First-principles data

We ran r2SCAN on Y₁₂ScMg₄₅ [R3̄m] and found that its volume is 24.9 Å³/atom. When PdHf₇O₁₆ [P1] is calculated with r2SCAN, the volume is 11.2 Å³/atom. When Mg₂CdO₃ [P3̄m1] is calculated with DD-r²SCANH with spin-orbit coupling, the calculated Eg is 4.98 eV. We ran r2SCAN on LuAg₄Sc₃S₈(011̄2) [R3m] (remark: may be polar) and found that its surface energy is 0.53 J m⁻². We ran the study of adsorption in HSE06 (starting from r²SCAN+rVV10's structures) on BeSnP₂(1 1 0) [I4̄2d] (slab: large) and found that its E_ads of CO (HSE06) is -0.58 eV. We ran a learned potential, on a structure that the potential relaxed and DFT didn't on RuTaO₄ [Cmmm] and found that its V_MLIP (MLIP-relaxed geometry, not DFT-relaxed) is 11.12 Å³/atom, its MLIP formation energy (MLIP-relaxed structure, no DFT relaxation) is -2.107 eV per atom and its machine-learned force field energy above the hull of competing phases (MLFF-optimised geometry, not optimised by DFT) is 98 meV atom⁻¹. We ran r2SCAN on VFeRuAl [P4/nmm] and found that its volume is 13.0 Å³/atom. We ran r²SCAN+rVV10 on NaSr2Nb3Ru8Sn5 [P4/mmm] and found that its modulus of rigidity (G) is 35 GPa and its elastic modulus is 89 GPa. We ran r2SCAN on Ca₃AgSi₃ [Imm2] and found that its E_form is -0.49 eV per atom. We ran r2SCAN on the (211) surface of Lu2InSi2 [P4/mbm] and found that its surface energy is 1.03 J m⁻². We ran r2SCAN on FeBi₂ [I4/mcm] and found that its crystal density is 10.98 g/cm^3, its decomposition energy (negative if stable) is 360 meV atom⁻¹, its atomization energy per atom is 2.72 eV per atom and its total DOS at the Fermi energy is 0.51 per eV per atom. When Nb₃CN₄ [P4₂/n] is calculated with r2SCAN (remark: the magnetic order is undecided), the largest atom-resolved magnetic moment is 0.35 μ_B, the saturation magnetization is 0.10 T, the abs(P(EF)) is 30 % and the E(lowest non-FM order) − E(FM) is 2 meV per magnetic atom. When interstitial H in Al2SbP [I-42d] is calculated with the study of a defect (r²SCAN, against HSE06's band edges), the E_f(defect) at EF = (EV + EC)/2 for the most favorable chemical potentials is 1.73 eV. We ran r2SCAN on BaPd2Sn [Pnma] and found that its bulk modulus K is 58 GPa. When β-SnSe [Cmcm] is calculated with vdW-DF3-opt2, the sliding barrier ΔE_slide is 4.21 meV Å⁻². We ran r2SCAN on Hf₂CuAu₃ [P4/nmm] and found that its volume is 17.6 Å³/atom. When FeRh₆B₃ [Cm] is calculated with r2SCAN, the magnetization M is 0.49 μB/atom. When FeRh6B3 (alloy, P63mc) is measured, the saturation moment per atom is 0.36 μB (magnetisation measurement). We ran r²SCAN+rVV10 on Rb₄SrLa₂HfO₈ [Cmce] and found that its E_form is -2.84 eV per atom. When RuAl₂ [P6₂22] is calculated with r2SCAN, the crystal density is 6.23 g/cm^3, the decomposition energy (negative if stable) is 18 meV atom⁻¹ and the atomization energy per atom is 5.24 eV per atom. In experiments on RuAl2 (Fddd), the density is 6.206 g/cm³ (X-ray). When KSc2NbS4 [P2/c] is calculated with r2SCAN, the volume is 20.3 Å³/atom. We ran HSE06 on Al₂GeO₄F₂ [P4₂/mnm] and found that its calculated smallest direct band-gap energy Eg,dir is 6.06 eV and its calculated fundamental gap including spin–orbit effects is 6.06 eV. When Mg₄W₃Mo₂N₁₀H₂ [P6₃/mmc] is calculated with r²SCAN+rVV10, the E_form is -1.00 eV per atom. When low-temperature monoclinic BiPO₄(1 2 0) is calculated with r2SCAN (remark: perhaps lowered by a distortion), the surface energy is 0.56 J m⁻². When CsLi₁₄TaSb₄S₂₀ [P2₁] is calculated with r²SCAN+rVV10, the Wulff area ratio A_{hkl}/A_total for the dominant form is 58 % and the elongation of the Wulff shape is 1.11. When reidite-type HfSiO₄(0 0 1) is calculated with r2SCAN, the surface energy is 1.19 J m⁻². We ran r2SCAN on Mg2ScO2(BO3) [Pbam] and found that its E_form is -3.16 eV per atom. When MoSn₁₅Ge₁₆Si₃₁As(0 0 1) [P1] is calculated with r2SCAN, the surface energy is 1.00 J m⁻². When W2Se3S [Pnma] is calculated with r2SCAN, the crystal density is 8.32 g/cm^3, the decomposition energy (negative if stable) is 1 meV atom⁻¹ and the atomization energy per atom is 5.10 eV per atom. When SrCrF₄ [I4/mcm] is calculated with r²SCAN+rVV10, the me* is 1.12 m0. We ran r2SCAN on Cu₇Se₄ [Pnma] and found that its crystal density is 6.66 g/cm^3, its decomposition energy (negative if stable) is 33 meV atom⁻¹, its atomization energy per atom is 3.54 eV per atom and its total DOS at the Fermi energy is 0.37 per eV per atom. When La₁₃Nd₆O₂₈ [R3m] is calculated with r2SCAN, the E_form is -3.60 eV per atom. When TiPt₂Zn(0 0 1) [Pmmn] is calculated with r2SCAN, the WF is 4.65 eV.